Compound & Space group & Method & Length of lattice vector a [Å] & Mass density [g/cm^3] & Mean nearest-neighbor separation [Å] & Shortest C–X distance (X in the first shell) [Å] & Longest center-to-vertex distance in the C coordination polyhedron [Å] & measured \\
\hline
cubic silver tetracyanoborate & P-43m, #215 & DFT-HSE06 & 5.783 & 1.912 & 1.306 & 1.151 & 1.151 & a = 5.732 Å (single crystal, single-crystal X-ray diffraction), density 1.964 g/cm³ (cubic, X-ray density) \\